DFT results

Crystal, Symmetry, System, experiment, Functional, Result
Sn5Ge8Si, No. 8, -, -, DFT-PBEsol, lattice parameter a 7.319 angstrom; cell parameter along the b axis 4.223 angstrom; unit-cell edge length c 24.33 angstrom
ordered In0.5Al0.5P, No. 25, "Va_P^{0} center (site 3 of 6), simulation box of 24 atoms", "In0.5Al0.5P (alloy, F-43m): smallest direct gap 2.69 eV (film, 5 K)", AM05, computed widest DOS gap near the Fermi level E_F 0.604 eV; computed occupied-unoccupied gap 0.000 eV
La3Cu, P4/mmm, -, -, DFT-PBEsol, computed bandgap energy 0.0 eV
TiRh3In2, No. 123, "Hf_Ti center, 1/4 substitution", -, SCAN+rVV10, DOS near E_F (about ±0.4 eV) 0.517 states/eV per atom